Computed values

CdPbSeTe (P4/nmm)
functional: HLE17
hole mass (harmonic mean over directions): 0.322 m_e

LaNi$_{4}$Pb (Cmmm, #65)
functional: PBEsol
density of states within about 0.2 eV of the Fermi level: 0.830 states/eV per atom

Sn$_{2}$Cd$_{3}$Se$_{2}$Te$_{3}$ (Imm2, #44), in the unit cell of Sn$_{2}$Ge$_{3}$Se$_{2}$Te$_{3}$
functional: PBEsol
mean distance to the nearest neighbour: 2.910 Å
mean distance from the Cd site to its 6 nearest neighbours: 2.960 Å

Ti2AuAl (I4/mmm), on the lattice of Hf2AuAl
functional: WC
magnetic moment: 0.36 μB/atom

Ba$_{3}$Sc$_{4}$O$_{9}$ (R-3, #148), (0001) in-plane biaxial strain of -3%
functional: PBEsol
strain normal to the (0001) plane: 1.516 %

KLiCdS$_{2}$ (C2/m, #12)
functional: r²SCAN+rVV10
calculated smallest direct gap: 2.406 eV

Au$_{3}$Cu$_{7}$ (C2/m, #12), +2.4% axial strain along [100] at fixed cross-section
functional: r2SCAN
density of states within about 0.2 eV of the Fermi level: 0.279 states/eV per atom
uniaxial stress, positive in tension: 4.908 GPa

CoAs$_{2}$O$_{6}$ (P-31m, #162)
functional: r²SCAN+SOC
largest spin moment on one atom: 2.735 μB
largest orbital moment on one atom, in size: 0.087 μB
lab value: ordered moment 2.66 μB (for Co, low-temperature neutron powder diffraction)

YCrRh$_{6}$ (P4/mmm, #123)
functional: HSE12s
density of states within about 0.2 eV of the Fermi level: 0.571 states/eV per atom

MnFe$_{8}$Co$_{3}$Pd$_{4}$ (P4mm, #99)
functional: PBEsol
bulk modulus: 202 GPa

CsPdO6Br (P312), +0.75% biaxial strain in the (11-20) plane
functional: PBEsol
volume: 16.6 Å³/atom

WMo$_{3}$S$_{7}$Se (P3m1, #156)
functional: r²SCAN+D3(BJ)
volume: 18.2 Å³/atom